Formula  Symmetry  Case  measured  Functional  Remark  Result
hexagonal ScMn6Sn4Ge2  P6/mmm, No. 191  -  -  PBE  -  energy of formation -0.20 eV/atom
UHg2  P6/mmm  -  volume = 23.00 Å³/atom (diffraction)  HSE06  -  volume 23.1 Å³/atom
LuSc2ZnN  P4/mmm  -  -  HISS  -  density of states within about 0.2 eV of the Fermi level 0.162 states/eV per atom; shear modulus (Hill average) 93.04 GPa; Young's modulus (Hill average) 218.4 GPa; elastic constant C11 222.6 GPa; elastic constant C12 67.12 GPa; elastic constant C13 45.64 GPa
B2 MnPd  Pm-3m  -3% biaxial strain in the (111) plane  -  SevenNet-l3i5 (machine-learned potential)  not the ground state  energy relative to the unstrained cell 20.29 meV/atom; mean in-plane stress, positive in tension -7.146 GPa
BaZnSi  P63/mmc  -  -  AM05  -  calculated band gap 0.00 eV
LaSeI  Pnma  -  -  PBEsol  -  energy of formation -1.78 eV/atom
Zr6InSi  P-6m2  -  -  HSE06  doubtful: it includes the strain energy of another functional's geometry  energy of formation -0.30 eV/atom
LaIr2Sn2  I4/mmm  -  -  HSE06  -  energy of formation -0.66 eV/atom
triclinic CH3N3O2Se  P-1, No. 2  +1.6% isotropic strain within the (010) plane  -  r²SCAN+D3(BJ)  doubtful  mean electron mass 3.39 m_e
Pb5GeO8  P-1  on the lattice of SnPb5O8  -  r²SCAN+rVV10  -  calculated band gap 2.54 eV
monoclinic Nb2PtNi  P21/m, No. 11  lattice fixed to that of Hf2PtNi  -  mBEEF  -  calculated band gap 0.00 eV
orthorhombic Co2Fe5Pd  Imm2, No. 44  -  -  HISS  -  density of states within about 0.2 eV of the Fermi level 0.282 states/eV per atom; spin polarisation near the Fermi level -29.25 %; largest spin moment on one atom 3.349 μB
monoclinic KNaPuCl6  Cm, No. 8  -  -  PBEsol  -  shortest distance from K to its first shell of neighbours 3.004 Å; longest distance from K to its first shell of neighbours 3.166 Å
orthorhombic-II HfO2  -  +2% [010] uniaxial strain  unstrained HfO2 (phase not stated): refractive index = 1.95 (infrared)  BEEF-vdW  -  onset of strong absorption (10 per μm) 5.019 eV; reflectance at 589 nm 17.39 %; refractive index at 589 nm 2.431; extinction coefficient at 589 nm 0.000; refractive index at 193 nm 3.217; extinction coefficient at 193 nm 1.073
tetragonal ZnSnO3  I4/mcm, No. 140  -  -  rigid-ion Morse (force field)  without LO-TO splitting  top optical phonon 941 cm-1
orthorhombic Hf3ScGe4Sb4  Pmm2, No. 25  -  -  PBEsol  -  calculated band gap 0.00 eV
Ge2SnSSe2  P-3m1  -  -  mBEEF  -  energy of formation -0.13 eV/atom
triclinic CuS2C2O6F6  P-1, No. 2  -  a = 4.99 Å (synchrotron X-ray powder diffraction, on the paper's own axes)  r²SCAN+D3(BJ)  -  lattice constant a 4.729 Å; lattice constant b 4.872 Å; lattice constant c 10.52 Å; density 2.885 g/cm³; mean distance to the nearest neighbour 1.427 Å; shortest distance from S to its first shell of neighbours 1.433 Å
orthorhombic SiS2  Ibam, No. 72  -  volume = 24.65 Å³/atom (diffraction)  r²SCAN+D3(BJ)  -  volume 24.1 Å³/atom
Pb3Be2S5  I4/mmm  -  -  HSE06  -  calculated smallest direct gap 1.431 eV
monoclinic Ag2CO3  P21/m, No. 11  -  -  r2SCAN  -  mean electron mass 0.72 m_e
monoclinic ordered Cs0.5Li0.5O  C2/c, No. 15  -  -  PBEsol  -  hole mass (harmonic mean over directions) 2.135 m_e
CaMgPb2P4  Aem2  -  -  MACE-MPA-0 (machine-learned potential)  -  shear modulus (Hill average) 6.42 GPa; Young's modulus (Hill average) 18.37 GPa; highest zone-centre vibration of the computed cell 308.6 cm⁻¹; energy relative to the I-4 order 12.13 meV/atom; Poisson's ratio (Hill average) 0.431; longitudinal speed of sound in a polycrystal 3.511 km/s
tetragonal Cu2MnGeS4  I-42m, No. 121  -  Cu2MnGeS4 (Pmn21): band gap = 2.21 eV  sX-LDA  -  calculated band gap 1.86 eV
cubic Sr2ZnWO6  Fm-3m, No. 225  -  -  PBE0@PBE  -  calculated smallest direct gap 5.626 eV
trigonal CdMg5S5Se  P3m1, No. 156  -  -  PBEsol  -  calculated smallest direct gap 2.206 eV
tetragonal BaPtPb3  I4mm, No. 107  -  -  PET-OMat-S (machine-learned potential)  without LO-TO splitting  top optical phonon 126 cm-1
rhombohedral Rb2CaSe2O8  R-3m, No. 166  -2.25% biaxial strain parallel to (0001), zero out-of-plane strain  -  PET-OMat-S (machine-learned potential)  -  energy relative to the unstrained cell 5.001 meV/atom; mean in-plane stress, positive in tension -2.301 GPa
tetragonal SrNi2SiGe  I4mm, No. 107  -  -  HSE06  -  volume 17.4 Å³/atom
cubic Pb7SnSe8  Fm-3m, No. 225  +1% isotropic strain within the (001) plane  -  GFN1-xTB (tight binding)  -  volume 25.9 Å³/atom
monoclinic K2AuLiTe2  C2/m, No. 12  -  -  PBEsol  -  density 4.114 g/cm³; mean distance to the nearest neighbour 2.904 Å; lattice constant a 16.43 Å; lattice constant b 5.071 Å; lattice constant c 5.219 Å; β of the conventional cell 93.80 °
trigonal CaYLi2Sn2  P-3m1, No. 164  -  -  SOGGA  -  energy of formation -0.65 eV/atom